First-principles data

We ran AM05 on alpha-calcium (+2% biaxial strain in the (111) plane, other dimensions held) (remark: doubtful) and found that its Drude ħω_p (ab-plane component) is 4.168 eV.

We ran PET-OMAD-S (machine-learned potential) on A15 trivanadium silicide (Pm-3n, No. 223) and found that its B<sub>0</sub> is 188 GPa. In the lab, it shows a bulk modulus of 176.37 GPa (298 K, adiabatic).

When A-lanthana is calculated with DFT (PBE), the volume per atom is 16.8 Å³ per atom. When La2O3 (Ia-3) is measured, the volume is 18.62 Å³/atom (diffraction).

We ran PBEsol+D3 on cubic InB<sub>3</sub>N<sub>4</sub> (P-43m, No. 215) (-0.75% biaxial strain in the (001) plane) and found that its electron effective mass m* is 0.90 mₑ.

We ran DFT (r2SCAN) on MgO (magnesium oxide) (+3% shear strain between [001] and [110]) and found that its reciprocal of the direction-averaged inverse hole effective mass is 0.916 mₑ, its strain energy is 4.118 meV/atom and its τ is 4.762 GPa.

When galena (PbS) (Fm-3m) (+3% biaxial strain in the (111) plane, other dimensions held) is calculated with PET-MAD-S 1.6 (machine-learned potential), the strain energy is 17.37 meV/atom and the average in-plane stress (tensile positive) is 3.287 GPa.

When rhombohedral GaAlN<sub>2</sub> (R3m, No. 160) is calculated with DFT (PBEsol), the electron effective mass m* is 0.22 mₑ.

We ran DFT (r2SCAN) on AlB2-type zirconium diboride (at 5 GPa) and found that its theoretical VBM–CBM gap is 0.00 eV.